Q: What does r²SCAN give for In2Ga3AlAs6 (P3m1)?
A: The volume is 25 Å³ per atom.

Q: What does r2SCAN+SOC give for Sr3AsBi (Pm-3m, cubic) (under 1.5 GPa)?
A: The volume is 38 Å³ per atom.

Q: What does PBE give for NbN (Fm-3m)?
A: The volume is 11 Å³ per atom.
In the lab, it shows a volume of 10.47 Å³/atom (diffraction).

Task: estimate the MACE-MPA-0 (machine-learned potential) result for Cs2NaLaCl6 (P4/mmm, tetragonal) (under 2 GPa).
Answer: volume 32 Å³ per atom